First-principles data

Formula; Space group; Case; Functional; Remark; Result; measured
TiNiSi4; #166; -; PBEsol; -; "average DOS within approximately ±0.2 eV of the Fermi level 0.353 states/eV per atom; modulus of rigidity (Hill average) 80.89 GPa; E_VRH 204.0 GPa; C11 229.9 GPa; C12 112.6 GPa; C13 73.86 GPa"; -
bcc Ta; -; -; HISS+SOC; -; mean atomic volume 18.1 Å³/atom; volume 18.01 Å³/atom (diffraction)
K6Cd3O; #12; -; PBEsol; -; enthalpy of formation -0.29 eV atom⁻¹; -
Y5ScSe3S3; #8; -; HSE06; -; enthalpy of formation -2.08 eV atom⁻¹; -
ordered Mg0.25Cd0.75S; #115; -; PBEsol; -; calculated bandgap 1.45 eV; -
Pb2GeO4; #1; with the lattice vectors of SnPb2O4; rVV10; without LO-TO splitting; highest Γ-point phonon frequency 610 cm⁻¹; -
rock-salt SrSe; -; (001)-plane biaxial strain: -1.2%; r2SCAN; -; "D_calc 4.566 g/cm3; average nearest-neighbor distance 3.101 Å; minimum first-shell distance around Se 3.101 Å; first-shell Se bond distance (max.) 3.150 Å; out-of-plane strain ε_⊥ for the (001) orientation 0.360 %"; unstrained SrSe (Fm-3m): density 4.54 g/cm³
AlGaSbBi; #24; -; r²SCAN+SOC; -; mean atomic volume 30.7 Å³/atom; -
ZrNi5As; #123; with the lattice vectors of ZrPd5As; r2SCAN; -; "phonon-limited basal-plane resistivity at room temperature 74.00 μΩ-cm; c-axis ρ_e-ph at room temperature 72.79 μΩ-cm; λ_ep 0.355; electron mean free path λ (300 K) 3.727 nm"; -
Na2CaSnSTe3; #8; (100) biaxial strain, ε_∥ = +3%, ε_⊥ = 0; PBEsol; doubtful; "ε_∞ (isotropic average) 5.002; direction-averaged n(0) 2.236"; -
Ti3WIr2; #123; -; TM; -; average DOS within approximately ±0.2 eV of the Fermi level 0.696 states/eV per atom; -
weberite-type La3TaO7; -; ε_[100] = -0.5%, uniaxial; N12; -; calculated bandgap 3.50 eV; unstrained La3TaO7 (orthorhombic weberite, Cmcm): band gap 4.6 eV